- Pd₂SeI₂ (space group I4₁/amd): optB86b-vdW calculated least direct gap 0.81 eV
- Cu₂CdSiTeS₃ (space group Cm): HSE06 calculated least direct gap 1.80 eV, calculated band gap with spin-orbit coupling 1.70 eV
- Zn₅TeSe₄ (space group I4̄): HSE06 calculated least direct gap 2.24 eV, calculated band gap with spin-orbit coupling 2.05 eV, density 5.27 g/cm³, energy above competing phases 11 meV/atom
- SrCaB5O9Cl·H2O (space group P1): HSE06 calculated least direct gap 7.32 eV
- Ca₃Co₂O₇ (space group Cmc2₁): HSE06 calculated least direct gap 1.69 eV
- CdAlSbS (space group Pca21): HSE06 calculated least direct gap 1.93 eV
- C₄N₄S₃ (space group P2₁/m): HSE06 calculated least direct gap 3.06 eV
- CsLuCdTe3 (space group Cmcm): HSE06 calculated least direct gap 2.27 eV
- Li₆Sn₂O₇ (space group P1̄): HSE06 calculated least direct gap 4.63 eV
- Ag₂ZnSiTe₄ (space group I4̄2m): HSE06 calculated least direct gap 0.93 eV, calculated band gap with spin-orbit coupling 0.69 eV
- Mg₂VO₃ (space group Immm): r2SCAN+U+rVV10 calculated least direct gap 2.62 eV
- SrP₃ (space group C2/m): HSE06 calculated least direct gap 0.96 eV
- CuAlTeS (space group I212121): HSE06 calculated least direct gap 1.77 eV, calculated band gap with spin-orbit coupling 1.65 eV
- MgSc₆Si₂S₁₄ (space group P3): HSE06 calculated least direct gap 2.85 eV
- AlSiO3 (space group P-31m): PBE0 calculated least direct gap 7.94 eV, density 3.19 g/cm³, energy above competing phases 84 meV/atom
- LiBi₂Cl₇ (space group P1̄): HSE06 calculated least direct gap 4.46 eV
- Ba₂CaP₂ (space group P2₁/c): HSE06 calculated least direct gap 2.18 eV
- RbInTe₂ (space group I4/mcm): HSE06 calculated least direct gap 2.24 eV, density 5.01 g/cm³, energy above competing phases -53 meV/atom
- Sc(CH3PO3)F·H2O (space group P212121): HSE06 calculated least direct gap 6.99 eV
- half-Heusler TiPdGe: HSE06 calculated least direct gap 2.00 eV, calculated band gap with spin-orbit coupling 0.95 eV
- NiGaCrO4 (space group P4122): r2SCAN+U calculated least direct gap 3.32 eV
- rubidium magnesium iodide (space group P6₃/mmc): HSE06 calculated least direct gap 3.94 eV
- AlSbO3 (space group R-3): HSE06 calculated least direct gap 4.74 eV
- B20 RuGe (space group P2₁3): HSE06 calculated least direct gap 0.70 eV [measured: band gap 0.15 eV (B20 cubic, ceramic, electrical resistivity)]